DFT (r2SCAN) run on niobium(V) bromide (space group C2/m) finished: net magnetization = 0.0 μB per atom
DFT (r2SCAN) run on divanadium hydride (space group P42/mnm) finished: net magnetization = 0.0 μB per atom
r2SCAN+rVV10 run on calcite-type vanadium(III) borate finished: net magnetization = 0.4 μB per atom [experimental value: saturation moment per atom = 0.362 μB (single crystal, static magnetisation)]
DFT (r2SCAN) run on LiAgI2 (space group I41/amd) finished: net magnetization = 0.0 μB per atom